DFT results

## Sn₂Cu (space group Pnma), (001)-oriented surface, film thickness 17.6 Å
LDA results
density of states within about 0.2 eV of the Fermi level: 0.392 states/eV per atom

## Ir₂CaGe₂ (space group I4/mmm), neutral Ar in an interstitial position, supercell size: 25 atoms
r2SCAN results
largest shift of a host atom: 0.417 Å

## hexagonal lithium peroxide, Co at the Li position (site 1 of 2), 1 out of 36
HSE06 results
computed widest gap near the Fermi level: 2.380 eV
computed gap between filled and empty levels: 2.380 eV
net spin moment of the cell: 2 μB
largest spin moment on one atom: 1.933 μB
observed: undoped LiO (P63/mmc): optical gap 3.0 eV (powder, 295 K, UV/Vis diffuse reflectance)

## Cd2Hg3Zn3S8 (space group P-4), Bi substituting for Zn (site 1 of 2), 1 in 6
r²SCAN+D3(BJ)-ATM results
computed widest gap near the Fermi level: 1.021 eV
computed gap between filled and empty levels: 0.000 eV

## AgNbTaS₄ (space group P3m1), 2D sheet, 1-layer
r²SCAN+D3(BJ) results
density of states within about 0.2 eV of the Fermi level: 0.361 states/eV per atom

## LiMnPO₄ (lithium manganese phosphate) (space group Cmcm), neutral vacancy on the O sublattice (3-fold site), supercell size: 28 atoms
BLYP results
remark: not the ground state
net spin moment of the cell: 20 μB
largest spin moment on one atom: 4.493 μB

## PtNbGe (space group P6̄m2), neutral Pt antisite on the Ge site, 36-atom supercell, referenced to the pure elements
r2SCAN results
formation energy: -1.0 eV

## Sc₂Sb₂Se₃Te₃ (space group Cm), 2D sheet, 1-layer
rVV10 results
electron effective mass: 0.17 electron masses

## Zr4IrPtNi2Ge8 (space group Cm)
PBEsol results
density of states within about 0.4 eV of the Fermi level: 0.411 states/eV per atom
energy of mixing from Zr2PtNiGe4 and Zr2IrNiGe4 in the Pm structure: -2.994 meV/atom

## CaSiF₆ (calcium hexafluorosilicate) (space group R3̄), neutral O in an interstitial position, supercell size: 32 atoms
r²SCAN+D3(BJ)-ATM results
computed widest gap near the Fermi level: 4.693 eV
computed gap between filled and empty levels: 4.693 eV

## ScRh3Si7 (space group R-3c), Pb substituting for Si (9-fold site), 1 in 28
r2SCAN results
lattice constant a: 7.595 Å
lattice constant c: 19.68 Å
mean distance from the doped site to its 9 nearest neighbours: 2.755 Å
change in volume per atom: 2.080 %

## Pb₃SSe₂ (space group P2₁/m), (010)-oriented surface, film thickness 6.4 Å
TPSS results
ionization energy: 4.6 eV